First-principles data

α-GeTe / revTPSS, Reuss's bound, as under hydrostatic pressure / bulk modulus B_0 35 GPa [observed: bulk modulus 35 GPa (synchrotron powder XRD in a diamond anvil cell)]
MgCu2 (Fd-3m, No. 227) / BEEF-vdW / bulk modulus B_0 83 GPa [observed: bulk modulus 89.4 GPa (Voigt average from measured stiffnesses)]
LaAuSb2 (P4/nmm) / HSE06+D3 / bulk modulus B_0 85 GPa